Calculated properties

Within r2SCAN, rhombohedral Zr2WC2P in R3m, No. 160 is found to have an atomic volume of 13.6 Å^3/atom.
Within r2SCAN+rVV10, monoclinic YOBr3 in P21, No. 4 is found to have an atomic volume of 24.6 Å^3/atom.
hexagonal Hg2Tl in P6222, No. 180 was studied in r2SCAN, where its atomic volume equals 27.7 Å^3/atom.
tetragonal HgPt2S3 in I-4m2, No. 119 was studied in HSE06, where its atomic volume equals 20.7 Å^3/atom.
Within r2SCAN, tetragonal BaNbCoAs2 in I-4m2, No. 119 is found to have an atomic volume of 22.1 Å^3/atom.
cubic CuBeSi in F-43m, No. 216 was studied in r2SCAN, where its atomic volume equals 12.5 Å^3/atom.
Within r2SCAN, orthorhombic Pb2MgMoO6 in Pmn21, No. 31 is found to have an atomic volume of 13.1 Å^3/atom.
Within r2SCAN+rVV10, CaBiI in P4/nmm is found to have an atomic volume of 32.3 Å^3/atom.
hexagonal Li2IrPd in P-6m2, No. 187 was studied in r2SCAN, where its atomic volume equals 13.4 Å^3/atom.
Within r2SCAN, FeNi3N in Pm-3m is found to have an atomic volume of 10.4 Å^3/atom.
Within r2SCAN, tetragonal MgRu4Si3 in P4/mmm, No. 123 is found to have an atomic volume of 12.7 Å^3/atom.
tetragonal Pd2SBr2 in I41/amd, No. 141 was studied in rev-vdW-DF2, where its atomic volume equals 29.1 Å^3/atom.
Within r2SCAN+rVV10, monoclinic Sc2HfSe4 in P21/m, No. 11 is found to have an atomic volume of 22.1 Å^3/atom.
In experiments on Ti2O3 (R-3c), the volume is 10.44 Å³/atom (diffraction). Within PBEsol, tetragonal titanium(III) oxide (Ti2O3) in P-4m2, No. 115 is found to have an atomic volume of 9.0 Å^3/atom.
LiMgInTeO6 in R3 was studied in HSE06, where its atomic volume equals 11.0 Å^3/atom.
Within r2SCAN+rVV10, CsMgP in P4/nmm is found to have an atomic volume of 28.4 Å^3/atom.
Within r2SCAN, monoclinic LuBi2ReO8 in Cm, No. 8 is found to have an atomic volume of 19.4 Å^3/atom.
Ca3Ir4Ge4 in I-43m was studied in r2SCAN, where its atomic volume equals 19.8 Å^3/atom.
cubic HfTc2Si in Fm-3m, No. 225 was studied in r2SCAN, where its atomic volume equals 14.9 Å^3/atom.
Within PBEsol, hexagonal Zr3Ti2Sn3 in P63/mcm, No. 193 is found to have an atomic volume of 20.4 Å^3/atom.
When Cs2AgAuCl6 (I4/mmm) is measured, the volume is 29.98 Å³/atom (diffraction). Cs2AgAuCl6 in I4/mmm was studied in r2SCAN+rVV10, where its atomic volume equals 28.4 Å^3/atom.
K2PdC6Sb2 in P-3m1 was studied in r2SCAN+rVV10, where its atomic volume equals 18.3 Å^3/atom.
In experiments on CsNO3 (P31), the volume is 18.00 Å³/atom (diffraction). orthorhombic cesium nitrate (CsNO3) in Pmmn, No. 59 was studied in r2SCAN+rVV10, where its atomic volume equals 16.7 Å^3/atom.
Measurements on TiRhAs (Pnma) find a volume of 14.88 Å³/atom (diffraction). Within r2SCAN, orthorhombic TiRhAs in Pnma, No. 62 is found to have an atomic volume of 14.9 Å^3/atom.
tetragonal potassium tetraperoxoniobate (K3Nb(O2)4) in I-42m, No. 121 was studied in r2SCAN, where its atomic volume equals 15.0 Å^3/atom.
Experiment gives CaBe2Ge2 (P4/nmm) a volume of 16.03 Å³/atom (diffraction). CaBe2Ge2 in P4/nmm was studied in r2SCAN, where its atomic volume equals 15.8 Å^3/atom.
Within r2SCAN, orthorhombic Ga2SiO5 in Pnnm, No. 58 is found to have an atomic volume of 11.6 Å^3/atom.
tetragonal RbIr2Sb2 in I4/mmm, No. 139 was studied in r2SCAN+rVV10, where its atomic volume equals 25.9 Å^3/atom.
orthorhombic Ge(NH2)2 in Cmc21, No. 36 was studied in r2SCAN, where its atomic volume equals 9.8 Å^3/atom.
Within r2SCAN, Sr2ScO3F in I4mm is found to have an atomic volume of 14.9 Å^3/atom.
triclinic Si12O23 in P1, No. 1 was studied in r2SCAN, where its atomic volume equals 14.7 Å^3/atom.
In experiments on CdTiO3 (Pna21), the volume is 11.03 Å³/atom (diffraction). Within r2SCAN, perovskite cadmium titanate in Pnma, No. 62 is found to have an atomic volume of 11.0 Å^3/atom.